First-principles data

r²SCAN run on monazite-type PbCrO4 finished: atomic volume = 14.7 Å³ per atom; vs measured: volume 14.62 Å³/atom (diffraction)
HSE06+D3 run on orthorhombic LuAlTe3 in Pnnm finished: atomic volume = 31.3 Å³ per atom
revTPSS run on NiAu8 in I4/mmm finished: atomic volume = 16.3 Å³ per atom
r²SCAN+rVV10 run on trigonal Ir2Zn in P-3m1 finished: atomic volume = 13.8 Å³ per atom